{"formula": "GePb₂Sn₂", "sg": "Imm2", "xc": "PBEsol", "Debye temperature from elastic constants [K]": 153.9}
{"formula": "Be₁₂Hf", "sg": "I4/mmm", "xc": "PET-OMat-S (machine-learned potential)", "K0 [GPa]": 121}
{"formula": "MgNiZn₂", "sg": "P4/mmm", "case": "with the lattice vectors of NiHgZn₂", "xc": "LDA", "DOS within ~0.2 eV of EF [states/eV per atom]": 0.470}
{"formula": "Co₂Cu₂P₄Sm₃", "sg": "P3̄m1", "xc": "PBE", "mean atomic volume [Å³ per atom]": 17.6}
{"formula": "cubic perovskite O₃SrTi", "lab value": "electron mass = 1.8 mₑ (roughly, a density-of-states mass, at light doping, below 9 K, from the electronic specific heat, on Nb-doped single crystals)", "xc": "r2SCAN", "electron effective mass m* [mₑ]": 0.60}
{"formula": "Ga₂In₃N₆Sc", "sg": "C2/m", "case": "+3% strain along [001], no Poisson relaxation", "xc": "PBEsol", "strain energy [meV atom⁻¹]": 10.91, "longitudinal stress in uniaxial tension (+) or compression (−) [GPa]": 10.27}
{"formula": "monoclinic O₃W", "sg": "P2₁/c", "lab value": "band gap = 2.79 eV (monoclinic I (γ-O3W), powder, sheet-like crystals, mainly {002} facets)", "xc": "HSE06@PBE", "remark": "doubtful: the cell's symmetry or starting geometry may have kept it from a lower structure", "computed bandgap energy [eV]": 2.79}
{"formula": "AgNaS", "sg": "I4/mmm", "xc": "PBE", "remark": "without LO-TO splitting", "maximum zone-center phonon frequency (no LO-TO splitting) [cm^-1]": 317}
{"formula": "Co₂PdTi", "sg": "P4mm", "xc": "PBE", "lattice parameter a [Å]": 2.764, "cell length c [Å]": 6.980, "D_calc [g/cm³]": 8.475, "average nearest-neighbor distance ⟨dNN⟩ [Å]": 2.534}
{"formula": "CuC₅N₃H₄S", "sg": "P2₁", "lab value": "volume = 12.08 Å³/atom (293 K, diffraction)", "xc": "CHGNet 0.3.0+D3(BJ) (machine-learned potential)", "mean atomic volume [Å³ per atom]": 10.5}
{"formula": "SnCdO2", "sg": "Imma", "case": "on the lattice of SnZnO2", "xc": "LDA", "computed bandgap energy [eV]": 0.00}
{"formula": "Ni6MgAlC2", "sg": "P4/mmm", "case": "+3% biaxial strain in the (001) plane, other dimensions held", "xc": "PBE", "DOS within ~0.2 eV of EF [states/eV per atom]": 0.584, "strain energy [meV atom⁻¹]": 24.98, "mean biaxial stress (tension positive) [GPa]": 11.20}